Tl2Cu3GaSe4 [P42/mcm] was studied in r²SCAN, where its calculated density equals 7.39 g/cm3, its ΔE vs. competing phases equals 43 meV atom⁻¹ and its E_coh equals 3.27 eV atom⁻¹.
ZnSiN2 [I-42d] was studied in HSE06, where its calculated band gap equals 4.6 eV.
Within r²SCAN+rVV10, tetragonal anhydrous lithium hydroxide [No. 99] is found to have an enthalpy of formation of -1.5 eV atom⁻¹. In experiments on LiOH (P4/nmm), the formation enthalpy is -487.5 kJ/mol, or -1.684 eV/atom (298 K, reaction-solution calorimetry).
cubic MnTcF6 [No. 225] was studied in r²SCAN+U, where its average volume per atom equals 16 Å³/atom.
Within r²SCAN, orthorhombic Eu2Rh5B4 [No. 69] is found to have a calculated density of 9.33 g/cm3, a ΔE vs. competing phases of -10 meV atom⁻¹, an E_coh of 5.83 eV atom⁻¹ and an electronic density of states at the Fermi level N(EF) of 0.46 per eV per atom.
Within r²SCAN, monoclinic Bi3O4Cl [No. 15] is found to have an enthalpy of formation of -1.4 eV atom⁻¹.
tetragonal SmMg4Tl5 [No. 83] was studied in r²SCAN, where its enthalpy of formation equals -0.1 eV atom⁻¹.
Within HSE06, hexagonal boron nitride [No. 186] is found to have a calculated smallest direct band-gap energy Eg,dir of 9.12 eV. Measurements on BN (hexagonal (h-BN), P63/mmc) find a smallest direct gap of 6.45 eV (film, doped, 300 K, photocurrent excitation spectroscopy).